r²SCAN predicts that LaZn2 (P6/mmm, No. 191) has a mean atomic volume of 23 A^3/atom. When LaZn2 (Imma) is measured, the volume is 23.00 Å³/atom (diffraction).
LDA gives Sn3Zn3Te5Se (Cm) (remark: doubtful: the gap is so narrow that the bands may be crossed or inverted) a calculated direct gap E_g,dir of 0.418 eV.
GGA-PBEsol predicts that Ga2Al2As3Sb (Cmm2, No. 35) ([010] axis strained uniaxially by +2%) (remark: without LO-TO splitting) has a highest phonon wavenumber at q = 0 (without LO–TO splitting) of 350 cm^-1.
HSEsol gives Mg5ZnSe (P4/mmm) a mean atomic volume of 22 A^3/atom.
r2SCAN+D3(BJ) gives AsSeI (P3m1, No. 156) a lowest zone-center optical phonon frequency (negative if imaginary) of 73.15 cm^-1.
GGA-PBEsol gives MnPb2 (I4/mcm) (+4.5% shear strain between [110] and [001]) (remark: without LO-TO splitting) a highest phonon wavenumber at q = 0 (without LO–TO splitting) of 163 cm^-1.
PET-OMat-S (machine-learned potential) predicts that YTaGe (P4/nmm, No. 129) has a C44 of 55.08 GPa and a Voigt-Reuss-Hill Poisson ratio ν_VRH of 0.356.
PET-OMat-S (machine-learned potential) predicts that Ta4AsP3 (Cm, No. 8) has a Γ-point frequency of the computational cell's topmost phonon branch of 398.8 cm^-1.
r²SCAN gives FePb2 (I4/mcm, No. 140) a magnetization M of 0.9 Bohr magnetons per atom.
PET-OMat-S (machine-learned potential) gives NiRh5 (P-6m2, No. 187) a bulk modulus of 228 GPa.
GGA-PBEsol predicts that Mg2Cd2ZnSe5 (I-4m2) has a mean atomic volume of 26 A^3/atom.
HSE06+D3(BJ) predicts that TiSnPtSe6 (P3m1) (+3.6% biaxial strain in the (0001) plane, other dimensions held) (remark: doubtful: the gap is so narrow that the bands may be crossed or inverted) has a calculated E_g of 0.1 eV.
LAK gives AlBN2 (P-4m2, No. 115) (at 5 gigapascals) a mean atomic volume of 8 A^3/atom.
LDA gives Ti4RuCu (P4/mmm, No. 123) a mean atomic volume of 14 A^3/atom.
MACE-MPA-0 (machine-learned potential) predicts that CdMg2SO2 (Cm, No. 8) has a shear sound speed (polycrystalline) of 2.523 km s⁻¹ and a Debye temperature from elastic wave velocities of 331.4 K.
LAK predicts that LiRuF6 (R-3, No. 148) has a maximum site-projected spin moment of 2.282 μB.
r²SCAN gives Ni7Al (I4/mmm, No. 139) (+1.5% (100) biaxial strain) a lowest zone-center optical phonon frequency (negative if imaginary) of 140.8 cm^-1.
r²SCAN predicts that Sn2O3 (P21/c, No. 14) (-2.25% (001) biaxial strain) has a static dielectric constant ε_0 of 17.
PBE0 predicts that Pb3ZnSTe3 (R3m, No. 160) (remark: doubtful: this method may have relaxed the cell to another structure than the given one) has a calculated direct gap E_g,dir of 1.698 eV.
PBEsol+DMFT predicts that Ni3InSn2 (P6/mmm, No. 191) has a largest local d moment surviving at long times in the paramagnet of 0.036 μB, a max. instantaneous d moment of 0.959 μB and a mass enhancement factor of 1.228.
GGA-PBEsol predicts that BeTe (F-43m) has a direction-averaged lattice contribution to the thermal conductivity at 300 K of 85.64 W m⁻¹ K⁻¹ and a directionally averaged lattice thermal conductivity at 300 K without isotope scattering of 178.6 W m⁻¹ K⁻¹.
LDA predicts that LaGaOSe2 (Pbcm, No. 57) (remark: doubtful: it includes the strain energy of another functional's geometry) has a formation energy from the elements of -1.9 eV atom⁻¹.
PET-OMat-S (machine-learned potential) predicts that Ga5PAsSb3 (R3m, No. 160) ([11-20] axis strained uniaxially by +0.5%) has a mean atomic volume of 27 A^3/atom.
SOGGA predicts that CaTa2O6 (P4/mmm, No. 123) has a formation energy from the elements of -3.0 eV atom⁻¹.